Computed values

1. cubic Zr3MnO (No. 221), -1% uniaxial deformation along [110]: DFT-r2SCAN density 6.523 g/cm³, mean distance to the nearest neighbour 2.399 Å, shortest distance from O to its first shell of neighbours 2.217 Å, longest distance from O to its first shell of neighbours 2.232 Å, mean transverse strain 0.326 %
2. tetragonal TaPt2 (No. 139): MACE-MPA-0 (machine-learned potential) volume 16.5 Å³/atom; vs measured: TaPt2 (Cmcm): volume = 15.90 Å³/atom (diffraction)
3. rhombohedral BaCuZnAl (No. 160): DFT-PBEsol phonon-limited resistivity at 300 K 28.2 μΩ cm
4. orthorhombic Sr2Pd3O5 (No. 65): DFT-r2SCAN (remark: without LO-TO splitting) highest zone-center phonon frequency 643 cm-1
5. trigonal HfTi2NbN4 (No. 156): DFT-PBEsol (remark: without LO-TO splitting) highest zone-center phonon frequency 686 cm-1
6. Lu2AlGaN4 (C2/m): SCAN (remark: doubtful: it includes the strain energy of another functional's geometry) formation energy -1.28 eV/atom
7. Cs2TlCl3 (Immm): PET-OMAD-S+D3(BJ) (machine-learned potential) (remark: without LO-TO splitting) highest zone-center phonon frequency 137 cm-1
8. Pt4Pd3Si (I4/mmm): HSEsol density of states within about 0.2 eV of the Fermi level 0.711 states/eV per atom
9. monoclinic MgZnCd2Te4 (No. 8): DFT-r2SCAN lowest optical phonon at the zone centre (negative if imaginary) 31.51 cm⁻¹, mean electronic relative permittivity 6.854, long-wavelength refractive index (mean over directions) 2.618
10. orthorhombic SnGe4Si (No. 44), under 3 GPa pressure: optB88-vdW (remark: without LO-TO splitting) highest zone-center phonon frequency 367 cm-1
11. 6H-ZnS, under 4.5 GPa pressure: MACE-MPA-0 (machine-learned potential) volume 19.1 Å³/atom; vs measured: ZnS (16-layer polytype, P63mc) at ambient pressure: volume = 19.78 Å³/atom (diffraction)
12. rhombohedral CdMgSSe (No. 160), under biaxial strain of +1.5% in the (0001) plane: DFT-HSE06 calculated band gap 2.19 eV